Simulation summary

Task: estimate the HSE06 result for the Sr-Ni-Cu compound Sr₂NiCu [R3m] (on the lattice of Sr2AuCu).
Answer: computed band gap 0.00 eV

Q: What does GAM give for LiRh2Ga [Fm-3m] (on the lattice of LiRh2Al)?
A: The computed band gap is 0.00 eV.

Q: What does HSE06 give for half-Heusler HfPdSn [F-43m] (+2.4% biaxial strain in the (111) plane)?
A: The computed band gap is 0.33 eV.

Task: estimate the GFN1-xTB (tight binding) result for AlB₃N₄ [P-4m2].
Answer: computed band gap 2.18 eV

Q: What does HSEsol give for BeO [P42/mnm]?
A: The computed band gap is 8.94 eV.
When BeO (P63mc) is measured, the band gap is 10.6 eV.

Task: estimate the BEEF-vdW result for the gold zinc tin telluride Au₂ZnSnTe₄ [I-42m].
Answer: computed band gap 0.00 eV

Task: estimate the HSE06 result for Nb5Ag [P4/mmm].
Answer: computed band gap 0.00 eV

Q: What does rMS-RPBEl give for BaSr3SSe3 [Pmmm]?
A: The computed band gap is 2.64 eV.

Q: What does HSE06 give for ordered Sn₀.₂Ge₀.₄Si₀.₄ [Imm2]?
A: The computed band gap is 0.54 eV.

Q: What does PBEsol give for the cesium osmium fluoride CsOsF₆ [R-3]?
A: The computed band gap is 1.27 eV.

Task: estimate the PBEsol0 result for Cd₃Zn₂Se₂S₂Te [Imm2].
Answer: computed band gap 1.99 eV

Q: What does r2SCAN give for ordered PtSe₁.₂Te₀.₈ [P3m1] (at 2 GPa)?
A: The computed band gap is 0.00 eV.

Task: estimate the AM05 result for zinc-blende LuN.
Answer: computed band gap 2.19 eV
In the lab, LuN (rock-salt, Fm-3m) shows a band gap of 1.55 eV.

Q: What does TM give for Mg3BeTe4 [P-43m]?
A: The computed band gap is 2.59 eV.

Task: estimate the HSE06 result for NaBaScWO₆ [F-43m].
Answer: computed band gap 3.76 eV

Task: estimate the HSE12s result for the Sr-Cd-Bi compound Sr₂CdBi₂ [Cmc2₁].
Answer: computed band gap 0.50 eV

Q: What does HSE06 give for Cu2Al2SeSTe2 [C2] (+3% uniaxial strain along [010])?
A: The computed band gap is 1.78 eV.

Q: What does PBEsol0 give for the magnesium beryllium sulfide Mg₂BeS₃ [Cc] (+4.5% shear strain between [010] and [001])?
A: The computed band gap is 4.88 eV.

Task: estimate the HSE06 result for the cobalt silicide CoSi₂ [I4/mcm] (at 6 GPa).
Answer: computed band gap 0.00 eV

Q: What does PBEsol give for chalcopyrite MgSiAs₂ [I-42d] (-3% biaxial strain in the (110) plane, other dimensions held)?
A: The computed band gap is 0.84 eV.
Experimentally, unstrained MgSiAs2 (I-42d) has an optical gap of 1.83 eV (at an unstated temperature).

Task: estimate the HISS+SOC result for YPt4CuGa2 [P4/mmm].
Answer: computed band gap 0.00 eV

Q: What does PBEsol give for Sn₂Ge₃SiN₈ [R3m] (+1.5% uniaxial strain along [0001])?
A: The computed band gap is 1.34 eV.

Task: estimate the AM05 result for trirutile ZnTa₂O₆ (+3% uniaxial strain along [001]).
Answer: computed band gap 2.65 eV
As measured, unstrained ZnTa2O6 (Pbcn) has a band gap of 4.36 eV.

Task: estimate the HSE06 result for LiH₂PO₃S [Cm].
Answer: computed band gap 5.88 eV

Q: What does HSE06 give for In₂Al₂PSb₃ [R3m] (on the lattice of In2Ga2PSb3)?
A: The computed band gap is 0.35 eV.

Task: estimate the optB88-vdW result for PbSWO6 [P3].
Answer: computed band gap 2.70 eV

Task: estimate the LDA result for Sr2Au2ZnSi5 [Amm2] (+1% uniaxial strain along [100], other dimensions held).
Answer: computed band gap 0.00 eV

Task: estimate the PBEsol result for InGa₅BSb₇ [R3m].
Answer: computed band gap 0.00 eV

Q: What does M06 give for the lead mercury telluride Pb₃HgTe₄ [C2/m]?
A: The computed band gap is 0.69 eV.

Task: estimate the HSE06 result for L12 CrPt₃ [Pm-3m] (+2.25% biaxial strain in the (110) plane).
Answer: computed band gap 0.00 eV

Q: What does PBEsol give for MgCN2 [R-3m] (-1% uniaxial strain along [11-20])?
A: The computed band gap is 3.56 eV.

Q: What does r2SCAN give for the silver zinc vanadium sulfide AgZnVS₄ [I-4]?
A: The computed band gap is 0.48 eV.